Calculated properties

compound  space group  system  theory  volume per atom [A^3/atom]  expt.
AlMnGe  I4mm, no. 107  -  vdW-DF2  14  AlMnGe (P4/nmm): volume 15.15 Å³/atom (diffraction)
Ga2Y2Se  R-3m, no. 166  (0001) plane strained biaxially by +3%  PET-MAD-S 1.6 (machine-learned potential)  23  -
Cd2Mg2S2TeSe  Pm, no. 6  -  LDA  26  -
MoHfS2Te2  P-6m2, no. 187  -  optPBE-vdW  23  -